Compound, Space group, Case, Method, V/N [Å³ per atom], observed
tetragonal TiRh, -, +2.4% (001) biaxial strain, r2SCAN meta-GGA, 14.9, unstrained TiRh (P4/mmm): volume 14.95 Å³/atom (diffraction)
TiTaNb5N7, I4mm, -, PW91, 10.7, -
cubic SbNa3, -, -, PBE+D3(BJ), 25.0, SbNa3 (P63/mmc): volume 29.48 Å³/atom (diffraction)
CoCuAl5, Cm, -, EAM (force field), 15.2, -